First-principles data

[GGA-PBEsol] orthorhombic Ti₃Sn in Cmcm: formation enthalpy = -0.36 eV per atom
[DFT-LDA] Be2Pb5S4Se3 in R3m (remark: doubtful: it includes the strain energy of another functional's geometry): formation enthalpy = -0.44 eV per atom
[rev-vdW-DF2] monoclinic GaSb₂BP₄ in Pm (remark: doubtful: it includes the strain energy of another functional's geometry): formation enthalpy = -0.01 eV per atom
[r²SCAN] orthorhombic Ba₂HfOS₃ in Immm: formation enthalpy = -2.61 eV per atom
[WC] CaMo2O4 in I41/amd (remark: doubtful: it includes the strain energy of another functional's geometry): formation enthalpy = -2.09 eV per atom
[MS2] cubic Mg₂Y in Fd3̄m: formation enthalpy = -0.10 eV per atom; vs measured: Mg2Y (P63/mmc): formation enthalpy = -42.61 kJ/mol (calorimetry)
[PET-MAD-S 1.6 (machine-learned potential)] monoclinic Al₆SbAsTe₄ in C2/m: formation enthalpy = -0.26 eV per atom
[DFT-LDA] orthorhombic MoAu in Cmme: formation enthalpy = 0.14 eV per atom
[BEEF-vdW] trigonal BaCaZn₂Cd₂ in P3̄m1: formation enthalpy = -0.30 eV per atom
[r2SCAN+SOC] orthorhombic PdSnBi₂ in Cmmm: formation enthalpy = 0.02 eV per atom
[GGA-PBEsol] orthorhombic CdZn₄SeTe₄ in Imm2: formation enthalpy = -0.44 eV per atom
[r²SCAN] rhombohedral AlGeSb in R3̄m: formation enthalpy = -0.02 eV per atom